Calculated properties

SnTeO4 (Cmmm, #65) | SevenNet-0 (machine-learned potential) | formation energy: -1.27 eV/atom
TaReSi (Ima2), +1.5% biaxial strain in the (100) plane, other dimensions held | DFT (PBEsol) | calculated band gap: 0.00 eV; vs experiment: unstrained TaReSi (Ima2): band gap = 0 eV (a metal, no gap)
KNbO3 (P4mm) | HSE06@PBE | calculated smallest direct gap: 4.332 eV
Cu2InGaO4 (P-3m1, #164) | DFT (PBE) | mean electron effective mass: 0.47 m_e